Calculated properties

r2SCAN+rVV10 predicts that Hg3MnTe2Cl4 (C2/m) has a largest local moment of 4.39 Bohr magnetons, a magnetic polarization J of 0.00 T and an energy of the lowest non-ferromagnetic order relative to the ferromagnetic state of -37 meV per magnetic atom.
r2SCAN predicts that Cu2Co2SnS5 (C2) has a largest local moment of 2.16 Bohr magnetons, a magnetic polarization J of 0.00 T and an energy of the lowest non-ferromagnetic order relative to the ferromagnetic state of -106 meV per magnetic atom.
r2SCAN+U predicts that LiMgFeF6 (P42nm) has a largest local moment of 4.11 Bohr magnetons, a magnetic polarization J of 0.00 T and an energy of the lowest non-ferromagnetic order relative to the ferromagnetic state of -1 meV per magnetic atom.
r2SCAN gives CaRhF6 (R-3) (remark: the magnetic order is undecided) a largest local moment of 0.59 Bohr magnetons, a magnetic polarization J of 0.10 T and an energy of the lowest non-ferromagnetic order relative to the ferromagnetic state of 0.0 meV per magnetic atom.
r2SCAN gives Er2TiIr2Si3 (Cmcm) (remark: 4f moments left out; the magnetic order is undecided) a largest local moment of 0.08 Bohr magnetons, a magnetic polarization J of 0.01 T, an abs(P(EF)) of 7 % and an energy of the lowest non-ferromagnetic order relative to the ferromagnetic state of 0.3 meV per magnetic atom.
r2SCAN+rVV10 gives Rb2Ni4O8(NO3) (P3m1) a largest local moment of 0.79 Bohr magnetons, a magnetic polarization J of 0.04 T, an abs(P(EF)) of 32 % and an energy of the lowest non-ferromagnetic order relative to the ferromagnetic state of 1 meV per magnetic atom.
r2SCAN+U gives Ti8O11 (P1) a largest local moment of 0.85 Bohr magnetons and a magnetic polarization J of 0.00 T.
r2SCAN+U+rVV10 predicts that Rb2CoI4 (I-42m) has a largest local moment of 2.61 Bohr magnetons, a magnetic polarization J of 0.12 T and an energy of the lowest non-ferromagnetic order relative to the ferromagnetic state of 1 meV per magnetic atom.
HSE06 predicts that Ni(OH)2 (P-3m1) has a largest local moment of 1.73 Bohr magnetons, a magnetic polarization J of 0.00 T and an energy of the lowest non-ferromagnetic order relative to the ferromagnetic state of -1 meV per magnetic atom. Experiment gives it an ordered moment of 2 μB (beta, brucite type, powder, for Ni, neutron diffraction).
r2SCAN gives EuCo2Ge2 (I4/mmm) a largest local moment of 6.72 Bohr magnetons, a magnetic polarization J of 0.99 T, an abs(P(EF)) of 47 % and an energy of the lowest non-ferromagnetic order relative to the ferromagnetic state of 0.0 meV per magnetic atom.
r2SCAN predicts that CuFeSe2 (R3m) has a largest local moment of 3.41 Bohr magnetons, a magnetic polarization J of 0.00 T and an energy of the lowest non-ferromagnetic order relative to the ferromagnetic state of -196 meV per magnetic atom.
r2SCAN gives Eu3BN2Br3 (R-3m) (remark: the magnetic order is undecided) a largest local moment of 6.73 Bohr magnetons, a magnetic polarization J of 1.01 T, an abs(P(EF)) of 100 % and an energy of the lowest non-ferromagnetic order relative to the ferromagnetic state of 1 meV per magnetic atom.